{"compound": "rocksalt scandium monosulfide", "system": "spin-orbit: if heavy", "method": "r2SCAN meta-GGA", "logarithmic mean energy of the phonons that couple in r2SCAN, with any correction for spin-orbit coupling [meV]": 16.0, "London penetration depth without defects in r2SCAN, with any correction for spin-orbit coupling [nm]": 40, "coherence length without defects in r2SCAN, with any correction for spin-orbit coupling [nm]": 62, "spread of the superconducting gap over the Fermi surface in r2SCAN, with any correction for spin-orbit coupling [%]": 54, "product of λ and the phonons' mean square energy in r2SCAN, with any correction for spin-orbit coupling [meV²]": 327, "thermodynamic critical field at 0 K [mT]": 99}
{"compound": "ordered Mg0.25Zn0.75O", "space_group": "Cm", "lab value": "Mg0.25Zn0.75O (alloy, wurtzite, P63mc): band gap 3.8 eV (film, 300 K, optical absorption)", "method": "DD-r2SCANH with spin-orbit coupling", "theoretical band gap [eV]": 4.24}
{"compound": "Mg2Ga2S5", "space_group": "P-3m1", "method": "r2SCAN+rVV10", "exfoliation energy [meV/Å²]": 16.1}
{"compound": "AlGeSe", "space_group": "R-3m", "method": "r2SCAN meta-GGA", "electron-phonon coupling λ with 0.05 holes per atom in r2SCAN": 0.415, "logarithmic mean energy of the phonons that couple with 0.05 holes per atom in r2SCAN [meV]": 13.4, "superconducting temperature by anisotropic theory with 0.05 holes per atom in r2SCAN [K]": 0.8, "superconducting temperature with 0.05 holes per atom in r2SCAN [K]": 0.6}
{"compound": "magnesium aluminate spinel", "system": "temperature: 300", "lab value": "thermal conductivity 15.1 W/(m K) (spinel, ceramic)", "method": "HSE06 hybrid DFT", "lattice thermal conductivity along c at 300 K by the Boltzmann equation in HSE06 [W/(m K)]": 36.16}
{"compound": "niobium tin carbide MAX phase", "method": "Ziman's formula (on r2SCAN's electron-phonon coupling, with PBEsol's spin-orbit correction)", "rise of the phonon-limited resistivity with temperature at 300 K [% per K]": 0.399}
{"compound": "thiospinel CuIr2S4", "space_group": "Fd-3m", "method": "G₀W₀@r2SCAN", "lifetime of electrons at 2 eV by G0W0 [fs]": 10.1, "inelastic mean free path of electrons at 2 eV by G0W0 [nm]": 4.1, "inelastic mean free path of electrons at 5 eV by G0W0 [nm]": 2.6, "lifetime of holes at 2 eV by G0W0 [fs]": 1.9, "inelastic mean free path of holes at 2 eV by G0W0 [nm]": 0.3}
{"compound": "ordered TiGa1.5Al0.5", "space_group": "Cmmm", "method": "anisotropic Eliashberg theory in r2SCAN", "superconducting temperature by anisotropic Eliashberg theory in r2SCAN, with any correction for spin-orbit coupling [K]": 0.0}
{"compound": "Mn12Os17", "space_group": "I-43m", "method": "r2SCAN+DMFT at 600 K with a fixed double counting", "resistivity's change with a tenth of the assumed scattering rate [%]": 44, "paramagnet's electronic thermal conductivity at 600 K by DMFT [W/(m K)]": 23.2}
{"compound": "Ba2CdBi2", "space_group": "Cmc2_1", "method": "r2SCAN+rVV10", "shear modulus [GPa]": 16, "Young's modulus [GPa]": 41}
{"compound": "β-indium monoselenide", "lab value": "InSe (R3m): bulk modulus 34.6 GPa (the Reuss average, a lower bound, from the elastic constants)", "method": "r2SCAN+rVV10", "bulk modulus [GPa]": 28}
{"compound": "Y2CTe", "space_group": "R-3m", "method": "r2SCAN meta-GGA", "volume [Å³/atom]": 22.4}
{"compound": "TaBSe", "space_group": "Cmcm", "method": "r2SCAN meta-GGA", "volume [Å³/atom]": 15.3}
{"compound": "Ca2ZrO4", "space_group": "P4_122", "method": "r2SCANh", "energy of formation [eV/atom]": -3.47}
{"compound": "Ca2Pt2Ag", "space_group": "Immm", "method": "r2SCAN meta-GGA", "bulk modulus [GPa]": 86}
{"compound": "ZnBeGe2N4", "space_group": "Pc", "system": "temperature: 300", "method": "r2SCAN meta-GGA", "lattice thermal conductivity along c at 300 K by the Boltzmann equation in r2SCAN [W/(m K)]": 45.23}
{"compound": "MgGa2SiAs4", "space_group": "I-42m", "method": "r2SCAN meta-GGA", "lattice thermal conductivity in its best direction at 300 K by the Boltzmann equation in r2SCAN [W/(m K)]": 21.41}
{"compound": "Cs2PaF7", "space_group": "C2/c", "method": "HSE06, on the structure from r2SCAN, of the electrons alone, at long wavelengths", "birefringence in HSE06": 0.007, "refractive index in HSE06": 1.549}
{"compound": "Cu2ZnSnTe2Se2(110)", "space_group": "C2", "method": "r2SCAN+rVV10", "surface energy [J/m2]": 0.50}
{"compound": "Na3Cd2In9", "space_group": "Immm", "method": "r2SCAN+rVV10", "net moment [μB/atom]": 0.00}
{"compound": "Lu3Al5O12 (LuAG)", "space_group": "Ia-3d", "system": "gap: G0W0, wavelength: 193, thickness: 500", "lab value": "refractive index 1.83 (garnet, at 589 nm, synthetic)", "method": "r2SCAN with independent particles and G0W0's gap, at long wavelengths", "long-wave refractive index by independent particles": 1.759, "long-wave birefringence by independent particles": 0.000}
{"compound": "Y3ScO6", "space_group": "R-3", "system": "(21-34) surface", "method": "r2SCAN+rVV10", "ionization energy [eV]": 4.82}
{"compound": "fluorite calcium fluoride", "lab value": "volume 13.59 Å³/atom (diffraction)", "method": "r2SCAN+rVV10", "volume [Å³/atom]": 13.2}
{"compound": "HfGa4C4(0001)", "space_group": "P-3m1", "method": "r2SCAN meta-GGA", "surface energy [J/m2]": 0.47}